Compound  Space group  System  Functional  Remark  Result  lab value
MAX-phase niobium gallium carbide  -  germanium substituting for gallium (GeGa), 1-in-8 replacement  r2SCAN meta-GGA  -  lattice constant a 3.147 Å; lattice constant c 13.47 Å; mean distance from the doped site to its 12 nearest neighbours 2.973 Å; change in volume per atom -0.096 %  -
Ti2NbAl3 (100) surface  #65  film 9.9 angstroms in thickness  HSE06 hybrid DFT  -  density of states within about 0.2 eV of the Fermi level 0.496 states/eV per atom  -
Zr3Ta3Al2C4  #156  germanium substituting for aluminum (GeAl) (next to 6 Al, 3 Ta and 3 Zr), 1-in-6 replacement  HSE06 hybrid DFT  -  substitution energy -0.30 eV  -
Mo4Cr3  #139  antimony substituting for chromium (SbCr) (8-fold site), 1-in-15 replacement  DFT (PBEsol)  doubtful  substitution energy 1.11 eV  -
Ag10Cu3Au  #6  -  DFT (PBEsol)  -  density of states within about 0.4 eV of the Fermi level 0.268 states/eV per atom; energy of mixing from Ag5Cu2 and Ag5Au2 in the R-3m structure -12.75 meV/atom  -
Zn2SnO4  Cmmm  -  DFT (PBEsol)  -  calculated widest gap near the Fermi level 0.611 eV; calculated gap between filled and empty levels 0.611 eV  -
Sr2Ni4SnSb3  #115  neutral antimony-site vacancy (VSb) (4-fold site), 30-atom cell, chemical potentials of the pure elements  DFT-LDA  doubtful: it includes the strain energy of another functional's geometry  formation energy 2.52 eV  -
Ba3In5  #194  neutral barium-site vacancy (VBa) (14-fold site), 32 atoms per supercell  HSE06 hybrid DFT  -  density of states within about 0.4 eV of the Fermi level 0.455 states/eV per atom  -
Sc4SnSbTe2  #10  -  PET-OMAD-S (machine-learned potential)  -  shear modulus (Hill average) 38.72 GPa; Young's modulus (Hill average) 97.69 GPa; Poisson's ratio (Hill average) 0.262  -
AgCu5  P4/mmm  (110) surface, 5.6 Å film  DFT (PBEsol)  -  work function 4.73 eV  -
vanadium aluminum carbide MAX phase  -  molybdenum substituting for aluminum (Mo_Al), 1-in-8 replacement  DFT-LDA  doubtful: it includes the strain energy of another functional's geometry  substitution energy 1.35 eV  -
MoSeTe  P63mc  sheet, 4 layers  DFT-LDA  doubtful  work function 5.71 eV  -
Na2LiCoH6  #164  -  DFT (PBEsol)  -  lowest optical phonon at the zone centre (negative if imaginary) 140.5 cm⁻¹  -
Ga2AlB2As5  #8  tellurium substituting for boron (TeB) (site 1 of 2), 1-in-12 replacement  SCAN+rVV10  doubtful: it includes the strain energy of another functional's geometry  substitution energy 2.29 eV  -
Rh3Ni  #47  -  DFT-LDA  -  density of states within about 0.4 eV of the Fermi level 1.603 states/eV per atom  -
MgCdS2  R3m  (11-20) surface, 6.1 Å film  TASK  -  ionization potential 6.21 eV  -
magnesium orthosilicate  #36  ruthenium substituting for silicon (RuSi), 1-in-6 replacement  BLYP  doubtful: differences from other cells or methods may come from unequal k-meshes, smearings or other settings  largest spin moment on one atom 1.392 μB  -
HfFe6Sn6 (10-11) surface  #191  film 4.1 angstroms in thickness  MACE-MPA-0 (machine-learned potential)  not the ground state  surface energy 0.99 J/m²  -
Co7Pd4Ni5  #25  -  EAM (force field)  -  shear modulus (Hill average) 52.66 GPa; Young's modulus (Hill average) 142.5 GPa; Poisson's ratio (Hill average) 0.353  -
Al4Sb3P  #74  -  DFT-LDA  doubtful: it includes the strain energy of another functional's geometry  energy of mixing from AlP and AlSb in the P42/mnm structure 36.48 meV/atom  -
CaY2Cu  #123  zinc substituting for copper (ZnCu), 1-in-8 replacement  r2SCAN meta-GGA  -  density of states within about 0.4 eV of the Fermi level 1.034 states/eV per atom  -
rock-salt CsF  Fm-3m  -  DFT (PBEsol)  -  volume 26.3 Å³ per atom  volume 27.11 Å³/atom (diffraction)
Pd2NiGe4  C2/m  -  SG4  -  calculated band gap 0.00 eV  -
MnPt5 (100) surface  #65  film 7.7 angstroms in thickness  PET-OMat-S (machine-learned potential)  -  surface energy 1.96 J/m²  -
Sr2AuCu  #11  -  HSE06 hybrid DFT  doubtful: it includes the strain energy of another functional's geometry  formation energy -0.40 eV per atom  -
TaVPd6  P4/mmm  Mo substituting for V, 1 in 4  DFT (PBEsol)  -  lattice constant a 5.508 Å; lattice constant c 3.880 Å; mean distance from the doped site to its 12 nearest neighbours 2.758 Å; change in volume per atom 0.504 %  -
MnFe2Co3  #65  -  r2SCAN meta-GGA  -  density of states within about 0.2 eV of the Fermi level 0.505 states/eV per atom; spin polarisation near the Fermi level -39.77 %; largest spin moment on one atom 3.308 μB  -
InGa2N2As  #156  -  SevenNet-l3i5 (machine-learned potential)  -  formation energy -0.07 eV per atom  -
Sc3GaO (110) surface  #63  film 9.5 angstroms in thickness  r2SCAN meta-GGA  -  mean distance to the nearest neighbour 2.293 Å; distance between the film's outermost nuclei 8.566 Å; shortest distance between two atoms 2.083 Å  -
Zr5RuSb3  P63/mcm  neutral Ru vacancy, 36-atom cell, from the pure elements  optB88-vdW  doubtful: it includes the strain energy of another functional's geometry  formation energy 0.47 eV  -
digallium pentatelluride  #87  ruthenium substituting for gallium (RuGa), 1-in-8 replacement  PBEsol+DMFT  -  largest lasting moment of a d shell in the paramagnet 0.459 μB; largest instantaneous moment of a d shell 1.424 μB  -
Ruddlesden-Popper Ba2SnO4  I4/mmm  Sc substituting for Ba, 1 in 10  r2SCAN meta-GGA  doubtful: a missing or small moment may come from starting with too little spin, or none  substitution energy 1.32 eV  -